First-principles data

Calculations on Pt₂LaB₂C (space group I4/mmm, tetragonal) with r2SCAN meta-GGA yield a computed band gap of 0.0 eV. In the lab, Pt2LaB2C (I4/mmm) shows a band gap of 0 eV (LuNi2B2C type, a metal, no gap).
With HSE06 hybrid DFT, we obtain for AgPb3BiTe5 (space group R3m) a computed band gap of 0.8 eV.
Calculations on ZrAuTlTe₃ (space group Cmc2₁, orthorhombic) with HSE06 hybrid DFT yield a computed band gap of 0.7 eV.
With HSE06 hybrid DFT, we obtain for W₂ThO₈ (space group I4/m, tetragonal) a computed band gap of 5.5 eV.
With HSE06 hybrid DFT, we obtain for AgBSe2 (space group I-42d) a computed band gap of 2.6 eV.
Calculations on Sb₂O₃ (space group Pnma, orthorhombic) with HSE06 hybrid DFT yield a computed band gap of 4.3 eV. When Sb2O3 (phase not stated) is measured, the band gap is 4.2 eV.
With HSE06 hybrid DFT, we obtain for Dy4O3Cl6 (space group P-31m) (remark: 4f levels left out) a computed band gap of 5.8 eV.
With HSE06 hybrid DFT, we obtain for HgSrS₂ (space group R3̄m, rhombohedral) a computed band gap of 3.2 eV.
With HSE06 hybrid DFT, we obtain for CuBe2GaS4 (space group I-42m) a computed band gap of 3.4 eV.
With DD-r²SCANH with spin-orbit coupling, we obtain for Zn₂SbI (space group I4̄2d, tetragonal) a computed band gap of 2.2 eV.
Calculations on CdBaCl₄ (space group I4₁/a, tetragonal) with HSE06 hybrid DFT yield a computed band gap of 5.5 eV.
With DD-RSH-CAM with spin-orbit coupling, we obtain for AlAgSe₂ (space group P4̄m2, tetragonal) a computed band gap of 2.3 eV. As measured, AlAgSe2 (I-42d) has a band gap of 2.7 eV (powder, diffuse reflectance).
Calculations on In₂MgTe₄ (space group I4̄2m, tetragonal) (start: r²SCAN) with GW (G0W0 from r²SCAN) yield a computed band gap of 1.7 eV.
Calculations on Rb2P3 (space group Fmmm) with HSE06 hybrid DFT yield a computed band gap of 1.4 eV.
With r2SCAN meta-GGA, we obtain for AuKF₄ (space group I4/mcm, tetragonal) a computed band gap of 2.9 eV.
Calculations on V₃LiN₄ (space group Cmmm, orthorhombic) (ISPIN = 1) with r2SCAN meta-GGA yield a computed band gap of 0.0 eV.
With GGA-PBEsol, we obtain for Th₃YC₂ (space group R3m, rhombohedral) a computed band gap of 0.0 eV.
With r2SCAN meta-GGA, we obtain for GeF2 (space group Ama2) (no spin) a computed band gap of 4.3 eV.
Calculations on LaAgSiS4 (space group Ama2) with HSE06 hybrid DFT yield a computed band gap of 2.6 eV. Experiment gives it a band gap of 2.62 eV (powder, diffuse reflectance).
Calculations on KVMoO6 (space group Cm) with HSE06 hybrid DFT yield a computed band gap of 4.3 eV.
Calculations on TaKN₂ (space group Cm, monoclinic) with HSE06 hybrid DFT yield a computed band gap of 2.6 eV. Experimentally, TaKN2 (Pbca) has a band gap of 2.5 eV (powder, diffuse reflectance).
Calculations on NiAcSi₃ (space group I4mm, tetragonal) with r2SCAN meta-GGA yield a computed band gap of 0.0 eV.
With DD-RSH-CAM with spin-orbit coupling, we obtain for Tl₂Rb₃Cl₅ (space group P4/mmm, tetragonal) a computed band gap of 4.6 eV.
Calculations on AlBr₃ (space group P2₁/c, monoclinic) with HSE06 hybrid DFT yield a computed band gap of 5.2 eV.